First-principles data

Hf₂SrBaO₆ (space group No. 123)
functional: MACE-MPA-0 (machine-learned potential)
volume per atom: 14.5 Å³/atom

ZrHfSrBaO₆ (space group No. 10), 2 GPa
functional: RPBE
volume per atom: 14.8 Å³/atom

gold
functional: r2SCAN
volume per atom: 17.6 Å³/atom
lab value: volume 16.96 Å³/atom (diffraction)

MoHfN₂ (space group No. 187), under biaxial strain of -1% in the (0001) plane
functional: r2SCAN
volume per atom: 10.7 Å³/atom

PtV₆Si (space group No. 200), under biaxial strain of -2.25% in the (001) plane
functional: PET-OMat-S (machine-learned potential)
volume per atom: 13.0 Å³/atom

BaTeSe (space group No. 69), under biaxial strain of +1% in the (010) plane
functional: PET-OMat-S (machine-learned potential)
volume per atom: 37.1 Å³/atom

PdNi3Ge2Si2 (space group Pm)
functional: PBE
volume per atom: 13.8 Å³/atom

CdTl₂GeTe₄ (space group No. 121), -2% [001] uniaxial strain
functional: PBE
volume per atom: 33.7 Å³/atom
lab value: unstrained CdTl2GeTe4 (I-42m): volume 31.08 Å³/atom (175 K, diffraction)

Mg2Mn6Pt4Si (space group Fd-3m)
functional: PBE
volume per atom: 17.7 Å³/atom

ZrHfC₂ (space group No. 123), -4.5% [100] uniaxial strain
functional: LDA
volume per atom: 12.0 Å³/atom

iridium monosilicide (space group No. 198)
functional: LDA
volume per atom: 13.1 Å³/atom
lab value: IrSi (Pnma): volume 13.99 Å³/atom (diffraction)

germanium(II) fluoride (space group No. 62)
functional: SevenNet-l3i5 (machine-learned potential)
volume per atom: 16.0 Å³/atom
lab value: GeF2 (P212121): volume 16.73 Å³/atom (diffraction)